Simulation summary

| formula | symmetry | case | method | remark | highest zone-center phonon frequency [cm⁻¹] | measured |
|---|---|---|---|---|---|---|
| Ta4Nb3 | I4/mmm | - | hybrid DFT (HSE06) | without LO-TO splitting | 193 | - |
| HfSeH2 | R3m | (0001) in-plane biaxial strain of -0.75% | MACE-MPA-0 (machine-learned potential) | without LO-TO splitting | 1247 | - |
| Cd2InPN4 | Pmn21 | - | DFT-PBEsol | without LO-TO splitting | 890 | - |
| In2Al2AsSb3 | Pmm2 | at the lattice parameters of In2Ga2AsSb3 | PET-OMAD-S (machine-learned potential) | without LO-TO splitting | 324 | - |
| CsNaMg2P2 | P4mm | - | BEEF-vdW | without LO-TO splitting | 344 | - |
| MgAgCu2 | P4/mmm | - | DFT (LDA) | without LO-TO splitting | 310 | - |
| PbSnSSe | Cm | - | DFT-PBEsol | without LO-TO splitting | 244 | - |
| Ba3SnTi2O9 | P-3m1 | - | rigid-ion Morse (force field) | without LO-TO splitting | 757 | - |
| CrB-type NiB | - | +4.5% shear deformation between [010] and [100] | hybrid DFT (HSE06) | without LO-TO splitting | 796 | - |
| TaWSi2C4 | P3m1 | - | PET-OMAD-S (machine-learned potential) | without LO-TO splitting | 782 | - |
| Mg3ZnSi2O8 | Cm | +2% uniaxial strain parallel to [001] | DFT-PBEsol | without LO-TO splitting | 832 | - |
| LaCoO3 | Imma | - | PET-OMat-S (machine-learned potential) | without LO-TO splitting | 516 | LaCoO3 (R-3c): highest zone-centre phonon 677 cm⁻¹ (Raman) |
| ZrGaTl2 | I4/mmm | - | PET-OMAD-S (machine-learned potential) | without LO-TO splitting | 162 | - |
| ScZrSnN | P-3m1 | - | hybrid DFT (HSE06) | without LO-TO splitting | 526 | - |
| Fe5SiAs | P4/mmm | - | MACE-MPA-0 (machine-learned potential) | doubtful: it relaxed to a cell whose proportions differ from the given one's by over 8%; without LO-TO splitting | 323 | - |
| WC-type NbN | P-6m2 | +3.6% shear deformation between [11-20] and [0001] | optB88-vdW | without LO-TO splitting | 547 | - |
| NaLi2Bi | R3m | - | DFT-PBEsol | without LO-TO splitting | 371 | - |
| AgAuSn8 | C222 | - | PET-OMat-S (machine-learned potential) | without LO-TO splitting | 132 | - |
| La2Co4Sb3As | Amm2 | - | DFT-PBEsol | without LO-TO splitting | 274 | - |
| LuRhAu2 | P4/mmm | - | DFT-PBEsol | without LO-TO splitting | 166 | - |
| Ga5AlP2As4 | R3 | - | DFT (r2SCAN) | without LO-TO splitting | 409 | - |
| AgMn2InTe4 | I-42m | - | MACE-MPA-0+D3(BJ) (machine-learned potential) | without LO-TO splitting | 180 | - |
| CsRb2NaF4 | Imm2 | - | DFT-PBEsol | without LO-TO splitting | 310 | - |
| CoAsS | Pmn21 | +2.4% shear deformation between [010] and [001] | DFT-PBEsol | without LO-TO splitting | 408 | - |
| ScIn2S4Br | C2/m | - | DFT-PBEsol | without LO-TO splitting | 307 | - |
| Mg2CdZnO4 | Pmmm | - | vdW-DF-cx | without LO-TO splitting | 551 | - |
| Fr2KLuI6 | Fm-3m | - | DFT-PBEsol | without LO-TO splitting | 148 | - |
| L12 CrPd3 | Pm-3m | - | DFT-PBEsol | not the ground state; without LO-TO splitting | 231 | - |
| PtPb2 | Fm-3m | on the lattice of PtIn2 | DFT (LDA) | without LO-TO splitting | 154 | - |
| Pt5Rh | P-62m | - | DFT-PBEsol | without LO-TO splitting | 194 | - |
| SnP3 | Pmm2 | at the lattice parameters of SnAs3 | DFT (LDA) | without LO-TO splitting | 341 | - |
| ordered AlP0.8Sb0.2 | I-4 | (001) in-plane biaxial strain of -3% | DFT (r2SCAN) | without LO-TO splitting | 450 | - |